Crystal	Space group	Case	observed	Theory	Remark	Result
rhombohedral SnGe$_{5}$Si$_{2}$	R3m, no. 160	neutral Ge vacancy defect (VGe) (site 4 of 5), cell size N$_{atoms}$ = 32	-	PBE	-	mean outward relaxation of the nearest neighbours around the defect -0.308 Å; maximum change in position of a host atom 0.438 Å
orthorhombic TaSiCSn	Pmm2, no. 25	Al-on-Ta substitution (AlTa), with 12.5% aluminum	-	PBEsol	-	lattice parameter a 2.984 Å; unit-cell edge length b 3.126 Å; c-axis length 7.196 Å; average nearest-neighbor distance at the 8-coordinate dopant site 3.045 Å; relative change in mean atomic volume 1.552 %
titanium dioxide	-	film with its surfaces parallel to the (110) planes, around 8 Å in thickness	-	PBEsol	-	E$_{vac}$ − E$_{CBM}$ 4.38 eV
orthorhombic LaYAl$_{2}$O$_{6}$	Imm2, no. 44	neutral antisite Al on the Y sublattice (AlY), 40-atom supercell, elemental reference states	-	LAK	doubtful: it includes the strain energy of another functional's geometry	energy of formation 4.40 eV
Hf2TaWC3	R3m	Sc substituting for Ta, 1 in 4	-	r²SCAN	-	density of electronic states g(E) within roughly 0.4 eV on either side of the Fermi level 0.377 states/eV per atom
TeSe5	P1	-	-	r²SCAN	doubtful: it includes the strain energy of another functional's geometry	enthalpy of mixing ΔH$_{mix}$ with respect to pure P3121 tellurium and P3121 selenium -2.007 meV per atom
(100)-oriented monoclinic Co$_{2}$GeSi surface	P2$_{1}$, no. 4	4.5 Å thick	-	PBEsol	-	WF 4.63 eV
trigonal Sn$_{3}$Si$_{5}$Ge$_{4}$	P31m, no. 157	-	-	GFN1-xTB (tight binding)	-	longitudinal acoustic velocity (polycrystalline average) 4.888 km s⁻¹; aggregate shear-wave velocity V$_{S}$ 2.505 km s⁻¹; Θ$_{D}$ (elastic) 284.8 K
monoclinic SnGeSb$_{4}$Te$_{8}$	Cm, no. 8	-	-	rev-vdW-DF2	-	lattice parameter a 27.79 Å; unit-cell edge length b 4.321 Å; c-axis length 7.495 Å; density 6.298 g/cm³; average nearest-neighbor distance 3.000 Å; interaxial angle β in the conventional cell 95.25 deg
B2 AuZn	Pm-3m	neutral Au vacancy, 32-atom cell	-	PBE	-	mean outward relaxation of the nearest neighbours around the defect -0.085 Å; maximum change in position of a host atom 0.085 Å
tetragonal CuBi$_{2}$	I4/mcm, no. 140	-	-	PBEsol	-	lattice parameter a 7.087 Å; c-axis length 5.583 Å
(11-20)-oriented rhombohedral CdZnSe$_{2}$ surface	R3m, no. 160	4.1 Å thick	bulk CdZnSe2 (alloy, F-43m): band gap = 2.1 eV (experimental value quoted from Adachi's 2009 compilation)	LDA	-	computed min. direct gap 2.015 eV
monoclinic InAl$_{2}$N$_{3}$	Cm, no. 8	neutral In vacancy defect (VIn) (site 1 of 2), 36-atom supercell, elemental reference states	-	revTPSS	doubtful: it includes the strain energy of another functional's geometry	energy of formation 5.53 eV
(11-20)-oriented hexagonal Tl$_{3}$Br$_{2}$I surface	P-6m2, no. 187	4.5 Å thick	-	HSE03	-	computed band gap E$_{g}$ 3.15 eV
Sn	Fm-3m	(111) surface, 8.2 Å film	-	r²SCAN	-	density of electronic states g(E) within roughly 0.2 eV on either side of the Fermi level 0.435 states/eV per atom
(001)-oriented tetragonal MgMnGe surface	P4/nmm, no. 129	12.9 Å thick	-	PBEsol	-	E$_{surf}$ 0.91 J/m^2
MgZn4S5	Imm2	(100) surface, 7.6 Å film	-	PBEsol	-	computed band gap E$_{g}$ 2.63 eV
tetragonal Sr$_{2}$CuO$_{4}$	I4/mmm, no. 139	-	-	PBE+D3(BJ)	doubtful	density of electronic states g(E) within roughly 0.2 eV on either side of the Fermi level 0.426 states/eV per atom
monoclinic VSnS$_{2}$Se$_{2}$	Pm, no. 6	freestanding sheet, 1-layer	-	PBE+D3(BJ)	-	formation energy from the elements -0.44 eV per atom
tetragonal Al$_{3}$As$_{2}$Sb	I-4m2, no. 119	-	-	r²SCAN	-	computed max. energy gap near E$_{F}$ 1.505 eV; computed E$_{gap}$ (HOMO-LUMO) 1.505 eV
PdNiGeSi	-	film with its surfaces parallel to the (010) planes, thickness t ≈ 12 Å (ordered-cell indices), Pt substitution at the outermost Ge sites	-	PBEsol	-	WF 5.06 eV
monoclinic KTlAg$_{6}$Se$_{4}$	Cm, no. 8	-	-	r²SCAN	-	density 6.934 g/cm³; average nearest-neighbor distance 2.749 Å; lattice parameter a 16.51 Å; unit-cell edge length b 4.348 Å; c-axis length 8.877 Å; interaxial angle β in the conventional cell 115.0 deg
rhombohedral MgCd$_{3}$Pb$_{2}$O$_{8}$	R-3m, no. 166	-	-	PBE+D3(BJ)	doubtful: it includes the strain energy of another functional's geometry	formation energy from the elements -1.17 eV per atom
monoclinic cadmium cyanamide	C2/m, no. 12	-	CdCN2 (R-3m): volume = 13.10 Å³/atom (diffraction)	PBEsol	-	atomic volume 13.1 Å^3/atom
TiMo3N2	Imm2	-	-	MACE-MPA-0 (machine-learned potential)	-	formation energy from the elements -0.60 eV per atom
CdI2-type platinum diselenide	-	freestanding sheet, 2-layer	-	r²SCAN	-	computed min. direct gap 0.948 eV
TiVO4	Cmmm	(010) surface, 13.2 Å film	-	MACE-MPA-0 (machine-learned potential)	-	E$_{surf}$ 0.33 J/m^2
triclinic In$_{6}$AlGaP$_{8}$	P1, no. 1	-	-	PBE+D3	doubtful: it includes the strain energy of another functional's geometry	formation energy from the elements -0.31 eV per atom
Hg2SSe	P3m1	(11-20) surface, 4.3 Å film	-	HSEsol	-	E$_{vac}$ − E$_{CBM}$ 3.81 eV
(111)-oriented bcc iron surface	-	4.8 Å thick	-	optB88-vdW	-	total magnetic moment per atom 2.51 Bohr magnetons per atom
(001)-oriented FeSi-type cobalt monosilicide surface	-	6.6 Å thick	CoSi (P213): work function = 4.87 eV (polycrystal)	PBEsol	-	WF 4.59 eV
(010)-oriented orthorhombic dinickel germanide surface	-	5.8 Å thick	-	PBE	-	average nearest-neighbor distance 2.389 Å; distance between the top and bottom atomic planes of the slab 4.146 Å; minimum distance between any two atoms 2.360 Å